Simulation summary

formula  symmetry  functional  remark  formation energy [eV/atom]  experimental value
KLaZr2O6  Pmma  DFT (r2SCAN)  doubtful: it includes the strain energy of another functional's geometry  -3.6  -
CoPtGeSi  No. 31  DFT (LDA)  -  -0.6  -
CoSi2  No. 64  DFT-PBEsol  -  -0.5  CoSi2 (Fm-3m): formation enthalpy = -98.7 kJ/mol (powder, 298 K, Knudsen effusion mass spectrometry)
ZrSe2  No. 225  r2SCAN+D3(BJ)  -  -1.2  -